| crystal | space group | system | method | remark | result | experiment |
|---|---|---|---|---|---|---|
| Mo2Co3Cu | P-6m2 | - | MACE-MPA-0 (machine-learned potential) | - | K0 196 GPa | - |
| Tl2S | P-3m1 | - | PET-OMat-S (machine-learned potential) | - | lowest Γ-point phonon frequency excluding acoustic modes (imaginary reported as negative) 39.64 1/cm | - |
| La3Na3S3Te2Se | Cm | - | r²SCAN+SOC | - | enthalpy of formation -1.9 eV/atom | - |
| SrPt3Al2 | P6/mmm | - | PET-OMat-S (machine-learned potential) | - | enthalpy of formation -1.0 eV/atom | - |
| InCu2Ca | P4/mmm | - | DFT (PBEsol) | - | average DOS within approximately ±0.2 eV of the Fermi level 0.400 states/eV per atom; average electron speed at the Fermi level 7.446 10⁵ m/s; modulus of rigidity (Hill average) 27.37 GPa; E_VRH 71.98 GPa; elastic tensor component C11 108.9 GPa; elastic tensor component C12 40.92 GPa | - |
| LaCaNaBr6 | P3 | using the NaSrLaBr6 cell parameters | evGW@r²SCAN | - | theoretical bandgap energy 7.0 eV | - |
| AlCoSi | P21/m | under an applied pressure of 3 GPa | DFT (PBEsol) | - | atomic volume 13 Å³ per atom | - |
| OsAlCl6 | R-3m | on the lattice of OsTlCl6 | HSE12 | - | largest on-site spin moment 2.244 Bohr magnetons | - |
| CaFe2Si2 | I4/mmm | -2% uniaxial strain along [100] | r2SCAN meta-GGA | - | lattice constant c 10.55 Å; density ρ 4.452 g/cm³; mean nearest-neighbour distance 2.479 Å; distance from iron to the closest atom in its first coordination shell 2.352 Å; d_max from Fe to its first coordination shell 2.383 Å; ⟨ε⊥⟩ 0.725 % | unstrained CaFe2Si2 (I4/mmm): c = 10.185 Å (powder X-ray diffraction) |
| AlGa2BSb4 | P3m1 | -2% isotropic strain within the (0001) plane | MACE-MPA-0 (machine-learned potential) | - | strain energy 7.532 meV per atom; average in-plane normal stress (+ tensile, − compressive) -2.271 GPa | - |
| Sc3Tl2InTe6 | C2/m | - | HISS | - | atomic volume 32 Å³ per atom | - |
| MgHg4S4Se | R3m | - | DFT (PBEsol) | - | modulus of rigidity (Hill average) 15.57 GPa; E_VRH 42.83 GPa; elastic tensor component C11 85.45 GPa; elastic tensor component C12 48.03 GPa; elastic tensor component C13 40.74 GPa; elastic tensor component C33 86.97 GPa | - |
| CrB-type YSi | Cmcm | - | r2SCAN meta-GGA | - | cell length a 4.286 Å; length of lattice vector b 10.56 Å; lattice constant c 3.841 Å; density ρ 4.470 g/cm³; mean nearest-neighbour distance 2.729 Å | a = 4.251, b = 10.526, c = 3.826 Å (on the paper's own axes), density 4.5 g/cm³ (Bf) |
| Zr2C | P42/mnm | - | SCAN | - | atomic volume 17 Å³ per atom | - |
| Ba2Au2Sn | C2/m | - | r2SCAN meta-GGA | doubtful: two programs disagree under PBEsol | length of lattice vector b 9.617 Å | - |
| Fe3CuNi2Ge2 | Fmmm | - | DFT (PBEsol) | - | enthalpy of formation -0.1 eV/atom | - |
| D022 TaAl3 | I4/mmm | -1% biaxial strain in the (100) plane | r2SCAN meta-GGA | - | average DOS within approximately ±0.2 eV of the Fermi level 0.146 states/eV per atom; strain energy 2.968 meV per atom; average in-plane normal stress (+ tensile, − compressive) -3.118 GPa | - |
| Ba2C2Te | C2/m | - | r2SCAN meta-GGA | - | enthalpy of formation -0.9 eV/atom | - |
| RuW4Ta3 | Pmm2 | - | PBEsol+DMFT | - | largest local d moment surviving at long times in the paramagnet 0.079 Bohr magnetons; largest instantaneous d-shell magnetic moment 1.557 Bohr magnetons; quasiparticle mass renormalisation 1.024 | - |
| Zn2SrCs2S4 | C2/m | - | optB88-vdW | - | theoretical bandgap energy 2.2 eV | - |
| AlTiRu | I4mm | sheared by +2.25% between the [110] and [001] axes | HSE06 hybrid DFT | - | magnetic moment per atom 0.3 μB/atom | - |
| Al3Rh2Ti | P4/mmm | - | r2SCAN meta-GGA | - | atomic volume 14 Å³ per atom | - |
| BiCu2Ag | Pmmn | using the InCu2Bi cell parameters | r2SCAN meta-GGA | - | lowest Γ-point phonon frequency excluding acoustic modes (imaginary reported as negative) 24.55 1/cm | - |
| BiMg2PO6 | Cmcm | - | r2SCAN meta-GGA | - | theoretical bandgap energy 4.3 eV | - |